First-principles data

Compound; Symmetry; Case; expt.; Functional; Remark; Result
CaMoMnP2; I-4m2; -; -; PBEsol+DMFT; -; "long-time d-shell moment in the paramagnet (maximum over sites) 2.255 Bohr magnetons; largest instantaneous d-electron local moment 2.743 Bohr magnetons"
Ba4ZrTaRu2O12; R-3m; +1% biaxial strain in the (0001) plane, other dimensions held; -; PBEsol; -; "maximum local spin moment 0.879 Bohr magnetons; elastic strain energy 2.499 meV atom⁻¹; avg. in-plane stress (+ = tension) 2.777 GPa"
Sc3CoAg2; P4/mmm; +0.75% biaxial strain in the (001) plane; -; PBEsol; -; "lattice parameter along the a axis 3.207 Å; c 10.40 Å; density ρ 6.359 g/cm^3; mean nearest-neighbour (NN) spacing 2.818 Å; shortest Co–neighbor distance in the first coordination shell 2.712 Å; longest Co bond length in the first coordination shell 2.712 Å"
Co2PtMn intermetallic; Pmmm; -; -; PBEsol; -; ΔEf 0.0 eV/atom
alpha-ThSi2-type LaSi2; -; -; -; HISS; -; DOS within ~0.2 eV of EF 0.392 states/eV per atom
4Hb-TaS2; P63/mmc; +0.5% biaxial strain in the (0001) plane; unstrained TaS2 (Fmm2): volume 35.06 Å³/atom (diffraction); rev-vdW-DF2; -; V/N 19 Å³ per atom
C6H6IP; P21/m; -; -; r2SCAN+D3(BJ); -; CBM effective mass 1.30 mₑ
CrRu2ZnCd intermetallic; Pmmn; cell parameters taken from CrRu2ZnGa; -; r2SCAN; -; "DOS within ~0.4 eV of EF 0.787 states/eV per atom; near-EF spin polarization 27.05 %; maximum local spin moment 1.488 Bohr magnetons"
Ti2N2S; P-3m1; -; -; RPA@r2SCAN; -; ΔEf -1.4 eV/atom
lanthanum gallium oxide (LaGaO3); Imma; -; LaGaO3 (Pnma): volume 11.74 Å³/atom (diffraction); PBEsol; -; V/N 12 Å³ per atom
MnPt4Cu3; Pmmm; -; -; PBEsol; -; "longitudinal acoustic velocity (polycrystalline average) 4.537 km s⁻¹; transverse acoustic velocity vT in polycrystalline form 2.242 km s⁻¹; θD from elastic constants 315.2 K"
YCrNi6 intermetallic; P4/mmm; -; -; PBEsol; -; V/N 12 Å³ per atom
MgHg2Zn2Te5; R3m; R3m order with 36% unlike pairs; -; PET-OMat-S (machine-learned potential); -; "stiffness matrix element C44 13.43 GPa; highest Γ-point phonon frequency of the simulation cell 256.0 1/cm; energy relative to the R3m ordering with 43% unlike pairs -0.011 meV atom⁻¹; VRH Poisson's ratio 0.318; longitudinal acoustic velocity (polycrystalline average) 3.083 km s⁻¹; transverse acoustic velocity vT in polycrystalline form 1.593 km s⁻¹"
Ca6SnSiNF; F-43m; -; -; LDA; -; bulk modulus 59 GPa
orthorhombic AgInS2; -; -; AgInS2 (chalcopyrite, I-42d): refractive index 2.5; RS-DDH; -; "strong optical absorption onset E_onset at 10 μm⁻¹ 2.935 eV; 193 nm refractive index 2.465; optical extinction coefficient at a wavelength of 193 nm 1.522"
Y2Fe8SiGe; Immm; -; -; r2SCAN; -; ΔEf -0.2 eV/atom
Nb2Ni2Zn3 intermetallic; C2/m; +2% axial strain along [010] at fixed cross-section; -; SevenNet-l3i5 (machine-learned potential); -; "elastic strain energy 3.500 meV atom⁻¹; tension-positive uniaxial stress 3.808 GPa"
Ti2Mn2Ir2GaSi; C222; parallel spin alignment; -; SOGGA11; -; net spin moment 0.1 μB/atom
Ta3Fe2Au intermetallic; P4/mmm; -; -; HSE06; doubtful: a missing or small moment may come from starting with too little spin, or none; V/N 15 Å³ per atom
NS2; Im-3; -; -; HSE06+D3(BJ); -; calculated minimum direct band gap 1.006 eV
PVO4; Cmcm; -; -; r2SCAN; -; calculated energy band gap 0.5 eV
FeGe4O4; Ibam; -; -; LDA; doubtful: it includes the strain energy of another functional's geometry; ΔEf -0.9 eV/atom
Sc2In3AlN6; P3m1; +1.2% biaxial strain in the (0001) plane; -; DD-r2SCANH; -; calculated minimum direct band gap 2.635 eV
Na2FeC5N6H4O3; Pnnm; -3% biaxial strain parallel to (001); unstrained Na2FeC5N6H4O3 (Pnnm): volume 13.72 Å³/atom (293 K, diffraction); r2SCAN; -; V/N 13 Å³ per atom
scandium vanadium tantalum oxide (ScVTa2O8); P2; -; -; r2SCAN; -; average distance from the V site to its 6 nearest neighbors 2.035 Å
SmSF; P4/nmm; at p = 12 GPa; "SmSF (PbFCl type, P4/nmm) at ambient pressure: a = 3.87, c = 6.88 Å (X-ray powder diffraction); SmSF (tetragonal PbFCl type, P4/nmm) at ambient pressure: density 6.49 g/cm³ (X-ray density)"; PBEsol; -; "lattice parameter along the a axis 3.723 Å; c 6.612 Å; density ρ 7.301 g/cm^3; mean nearest-neighbour (NN) spacing 2.511 Å; shortest Sm–neighbor distance in the first coordination shell 2.399 Å; longest Sm bond length in the first coordination shell 2.399 Å"
Pd; Fm-3m; -1.5% biaxial strain in the (111) plane; unstrained Pd (Fm-3m): volume 14.75 Å³/atom (diffraction); PET-MAD-S 1.6 (machine-learned potential); -; V/N 15 Å³ per atom
ZrCo3Ge2Si2; Pm; -; -; PBEsol; -; ΔEf -0.4 eV/atom
Cd2Hg2ZnSe3S2; Cm; -; -; HSE06; -; calculated energy band gap 1.0 eV
Cu3CaTe4; P-43m; -; -; MVS; -; calculated energy band gap 0.0 eV
quartz-type GeO2; -; -0.75% strain applied along the [1-100] axis; -; HSE06; doubtful; harmonic mean of the directional hole effective masses 3.980 mₑ
yttrium scandium selenide (YScSe); P4/nmm; cell parameters taken from YScTe; -; SG4; -; "stiffness matrix element C33 75.86 GPa; stiffness matrix element C44 34.66 GPa; VRH Poisson's ratio 0.208; longitudinal acoustic velocity (polycrystalline average) 3.949 km s⁻¹; transverse acoustic velocity vT in polycrystalline form 2.398 km s⁻¹; θD from elastic constants 272.9 K"